rock salt strontium oxide (-0.8% biaxial strain in the (001) plane) was studied in r²SCAN, where its total (electronic + ionic) dielectric constant equals 16.5. Experimentally, unstrained SrO (cubic, Fm-3m) has a static permittivity of 13.3. Within PBEsol, GaS (Pnnm) is found to have a total (electronic + ionic) dielectric constant of 11.3. In the lab, GaS (P63/mmc) shows a static permittivity of 8.63 (average over crystal directions). Rb₄HCl₃ (Cmmm, No. 65) (at 4 GPa) was studied in PBEsol, where its total (electronic + ionic) dielectric constant equals 5.0. CsMg₄As₃ (cesium magnesium arsenide) (P4/mmm, No. 123) was studied in PBEsol+D3(BJ) (remark: doubtful), where its total (electronic + ionic) dielectric constant equals 12.8.